Computed values

| compound | symmetry | system | theory | result | measured |
|---|---|---|---|---|---|
| Mg2SiB2 | P-6m2 | - | DFT (r2SCAN) | computed band gap 0.00 eV | - |
| Ca2Ge3O8(31-1) surface | C2/m | - | DFT (r2SCAN) | surface energy γ 0.82 J m-2 | - |
| Zn3HfTi2N6 | P31m | - | an optimally tuned hybrid (PBE-based, with a spin-orbit correction) | computed lowest direct band gap minus fundamental band gap from the optimally tuned hybrid 0.32 eV | - |
| V2O5 (vanadia) | Pmmn | - | a calculation of effective masses (r2SCAN on HSE06's structure, without spin-orbit coupling) | mean hole effective mass m_h* 6.90 m_0; m_h* along the lightest direction 4.32 m_0; largest principal effective mass of holes 14.3 m_0; DOS effective mass m_d* for holes 13.43 m_0; separation ΔE between the top valence band and the next lower band at the hole band edge 0.01 eV; closest approach in energy of the top valence band to the next lower band around the VBM 0.00 eV | - |
| Cu2Ga4Te7 | C2 | - | r2SCAN+rVV10 | formation energy from the elements -0.35 eV/atom | - |
| AlSi2C4P | I-42m | - | DFT (r2SCAN) | mean atomic volume 10.4 Å³ per atom | - |
| In2SbAs(110) surface | P-4m2 | - | r2SCAN+rVV10 | surface energy γ 0.71 J m-2 | - |
| SnBi4As3 | R3m | - | r2SCAN, from the Fermi surface | ⟨ω_p⟩ 2.71 eV | - |
| AgCu2Sc3TeSe5 | P31m | - | hybrid DFT (HSE06) | computed band gap 1.59 eV | - |
| LiZnGaGeP2S2 | P-4 | - | hybrid DFT (HSE06) | computed minimum vertical gap between the valence and conduction bands 2.17 eV; ρ 3.52 g/cm^3; decomposition energy ΔE_d (compound minus competing phases) 28 meV atom⁻¹ | - |
| NaGa3N3H | Cmc21 | - | hybrid DFT (HSE06) | computed minimum vertical gap between the valence and conduction bands 3.58 eV; ρ 4.81 g/cm^3; decomposition energy ΔE_d (compound minus competing phases) 80 meV atom⁻¹ | - |
| NaSrLaZn3O6 | Pna21 | - | DFT (r2SCAN) | net magnetization 0.00 μ_B/atom | - |
| Ba3Al6Ge2O16 | C2 | (001) surface | DFT (r2SCAN) | surface energy γ 0.99 J m-2 | - |
| KAu8Ga14 | P-3m1 | - | r2SCAN+rVV10 | ρ 9.34 g/cm^3; decomposition energy ΔE_d (compound minus competing phases) 38 meV atom⁻¹; energy of cohesion 3.41 eV/atom; DOS(E_F) 0.29 per eV per atom | - |
| Cu2ZnGeSe4 | I-4 | - | DFT (r2SCAN) | mean atomic volume 21.8 Å³ per atom | Cu2ZnGeSe4 (I-42m): volume = 21.73 Å³/atom (diffraction) |
| Li3Ni7TiO11 | P1 | - | DFT (r2SCAN) | mean atomic volume 8.8 Å³ per atom | - |